Computed values

Mg(AsF₆)₂ (P-4m2, #115) by HSE06+D3 → calculated direct band gap 7.87 eV, bandgap calculated with spin–orbit coupling (SOC) 7.80 eV, theoretical density 3.23 g/cm^3, E_compound − E_competing phases 141 meV atom⁻¹
Zn₂GeTe₄ (I-4, #82) by HSE06 → calculated direct band gap 1.22 eV, bandgap calculated with spin–orbit coupling (SOC) 0.86 eV, theoretical density 5.56 g/cm^3, E_compound − E_competing phases 23 meV atom⁻¹
Be2Sn2AsP3 (C2) by HSE06 → calculated direct band gap 1.61 eV, bandgap calculated with spin–orbit coupling (SOC) 1.44 eV
Sc₂GeTe₄ (C2/m, #12) by HSE06 → calculated direct band gap 1.25 eV, bandgap calculated with spin–orbit coupling (SOC) 0.66 eV
C18F16 (P-1) by HSE06 → calculated direct band gap 3.53 eV
Al6Ge5 (R-3c) by HSE06 → calculated direct band gap 1.13 eV, bandgap calculated with spin–orbit coupling (SOC) 0.78 eV
YInN₂ (yttrium indium nitride) (Pna2₁, #33) by HSE06 → calculated direct band gap 2.78 eV, theoretical density 5.80 g/cm^3, E_compound − E_competing phases 152 meV atom⁻¹
AgSb₂F₁₂ (P-1, #2) by HSE06 → calculated direct band gap 3.06 eV
KBa₂I₅ (potassium barium iodide) (P2₁/c, #14) by HSE06 → calculated direct band gap 4.64 eV
NdAlO3 (R-3c) by HSE06 (remark: 4f levels left out) → calculated direct band gap 5.80 eV, bandgap calculated with spin–orbit coupling (SOC) 5.72 eV
ordered Mg₀.₅Hg₀.₂₅Cd₀.₂₅Se (Pmn2₁, #31) by HSE06 → calculated direct band gap 2.06 eV
Hg2UO4 (P21/c), no spin by r2SCAN+rVV10 → calculated direct band gap 2.10 eV
La₇Ga₁₆HfO₃₆ (lanthanum gallium hafnium oxide) (P1, #1) by HSE06 → calculated direct band gap 2.02 eV
Ba₂SrWO₆ (barium strontium tungsten oxide) (C2/m, #12) by HSE06 → calculated direct band gap 4.50 eV, theoretical density 6.76 g/cm^3, E_compound − E_competing phases -37 meV atom⁻¹
Tl₂SnSe₄ (thallium tin selenide) (P2₁/c, #14) by HSE06 → calculated direct band gap 2.13 eV, bandgap calculated with spin–orbit coupling (SOC) 1.97 eV
K₃AsSe₃ (P2₁3, #198) by HSE06 → calculated direct band gap 3.00 eV
Ag₂ZnSnSe₂S₂ (C2, #5) by HSE06 → calculated direct band gap 1.03 eV, bandgap calculated with spin–orbit coupling (SOC) 1.00 eV
Cu₂SnTe₃ (copper tin telluride) (Imm2, #44) by HSE06 → calculated direct band gap 0.30 eV
Pb4SnTeS4 (R3m) by HSE06+D3 → calculated direct band gap 0.50 eV, bandgap calculated with spin–orbit coupling (SOC) 0.09 eV, theoretical density 7.61 g/cm^3, E_compound − E_competing phases 30 meV atom⁻¹
TlZnAsO₄ (P2₁, #4) by HSE06 → calculated direct band gap 4.72 eV, bandgap calculated with spin–orbit coupling (SOC) 4.48 eV
β-HgS (F-43m, #216) by HSEsol → calculated direct band gap 0.30 eV, theoretical density 7.73 g/cm^3, E_compound − E_competing phases -180 meV atom⁻¹; vs measured: density 7.7 g/cm³ (black, cubic, 298 K); HgS (F-43m): optical gap 0.54 eV (film, absorption edge from transmission and reflection)
Na₂Sm₂Ti₃O₁₀ (sodium samarium titanium oxide) (I4/mmm, #139) by HSE06 (remark: 4f levels left out) → calculated direct band gap 4.05 eV, bandgap calculated with spin–orbit coupling (SOC) 3.68 eV
MgSeO₃ (C2/c, #15) by HSE06 → calculated direct band gap 5.70 eV, bandgap calculated with spin–orbit coupling (SOC) 5.68 eV, theoretical density 3.63 g/cm^3, E_compound − E_competing phases -62 meV atom⁻¹
scheelite-type ThGeO₄ by HSE06 → calculated direct band gap 6.08 eV
Cd3In2S6 (P3m1) by HSE06 → calculated direct band gap 1.48 eV
Bi₂Si₃O₉ (P6₃/m, #176) by r2SCANh → calculated direct band gap 5.15 eV, bandgap calculated with spin–orbit coupling (SOC) 4.84 eV, theoretical density 5.59 g/cm^3, E_compound − E_competing phases 2 meV atom⁻¹
RbNdS₂ (rubidium neodymium sulfide) (R-3m, #166) by HSE06 (remark: 4f levels left out) → calculated direct band gap 3.63 eV, bandgap calculated with spin–orbit coupling (SOC) 3.07 eV
Ba₂GeN (P2₁/c, #14) by HSE06 → calculated direct band gap 0.51 eV
HgMnTeO₆ (P312, #149) by r2SCAN+U → calculated direct band gap 2.28 eV
ZnGaPS (R3m, #160) by HSE06 → calculated direct band gap 2.77 eV, theoretical density 4.06 g/cm^3, E_compound − E_competing phases 28 meV atom⁻¹
SbTe₂ (C2/m, #12) by HSE06 → calculated direct band gap 0.46 eV, bandgap calculated with spin–orbit coupling (SOC) 0.38 eV
BaAgScTe3 (Cmcm) by HSE06 → calculated direct band gap 1.40 eV, bandgap calculated with spin–orbit coupling (SOC) 0.84 eV